DFT results

(101)-oriented MgSc₃Au₂ surface (space group P4/mmm), thickness t = 13.0 Å / HSE06 / computed band gap: 0.00 eV
Cu₃AsS₄ (space group I4̄2m), indium dopant on a copper site (In_Cu) (site 1 of 2), 1 out of 12 / r2SCAN / substitution energy: 0.29 eV
(100)-oriented Cu₃Sn surface (space group I4/mmm), thickness t = 9.6 Å / r2SCAN / surface energy: 1.11 J/m²
Ti₄FeRu₃Al₈ (space group P4̄3m) / PBEsol / energy of formation: -0.51 eV per atom
KLuO2 (space group P63/mmc), (11-20) surface, 6.7 Å film / HISS+SOC / computed band gap: 3.69 eV
HfTiN (space group C2/m) / HSE06 / density of states within about 0.4 eV of the Fermi level: 0.482 states/eV per atom
6H-silicon carbide (space group P6₃mc), iron dopant on a silicon site (Fe_Si) (site 3 of 3), 1 out of 24 / r2SCAN / substitution energy: 3.83 eV
Ir3Pt (space group I4/mmm), (100) surface, 7.7 Å film / r2SCAN / density of states within about 0.2 eV of the Fermi level: 1.365 states/eV per atom
ZrNb3C4 (space group R-3m) / r2SCAN / lattice constant a: 3.206 Å / lattice constant c: 31.43 Å
Li₂PdI₆, magnesium dopant on a lithium site (Mg_Li) in a sheet, 1 out of 8 / PBEsol / net spin moment of the cell: 1 μB / largest spin moment on one atom: 0.106 μB
(100)-oriented Ta₃Mo surface (space group Pmma), thickness t = 6.9 Å / HSE06 (remark: doubtful: it includes the strain energy of another functional's geometry) / surface energy: 2.87 J/m²
YVO4 (space group I41/amd) / PBEsol / volume: 13.1 Å³ per atom [experiment: volume 13.28 Å³/atom (diffraction)]
(010)-oriented Mg₈Ag₂In surface (space group Imm2), thickness t = 14.2 Å / WC (remark: doubtful: it includes the strain energy of another functional's geometry) / surface energy: 0.80 J/m²
Hf₆NiSe₂ (space group P31m), neutral nickel self-interstitial (Niᵢ), 27-atom supercell, referenced to the pure elements / r²SCAN+rVV10 (remark: doubtful: it includes the strain energy of another functional's geometry) / defect formation energy: 1.27 eV
In₅AlN₃As₃ (space group Cm) / HSE06 / density of states within about 0.4 eV of the Fermi level: 0.035 states/eV per atom
eldfellite (NaFeS₂O₈) / r²SCAN+rVV10 (remark: not the ground state) / largest spin moment on one atom: 4.089 μB